DFT results

Compound  Space group  Theory  C$_{12}$ [GPa]  C$_{44}$ [GPa]  max. atomic spin moment m$_s$ [μ_B]  Hill-averaged Poisson ratio  Polycrystalline P-wave velocity [km/s]  Isotropic aggregate V$_S$ [km/s]  measured
Ni  Fm-3m  PBEsol  183.3  149.0  0.628  0.296  6.284  3.384  C12 150.8 GPa (0 K), C44 118.5 GPa (single crystal, 298 K, demagnetised), ordered moment 0.6 μB (for Ni, reduced to saturation at 0 K), Poisson's ratio 0.31 (polycrystal, 295 K), longitudinal speed of sound 6.04 km/s (polycrystal, 295 K), transverse speed of sound 3 km/s (approximate)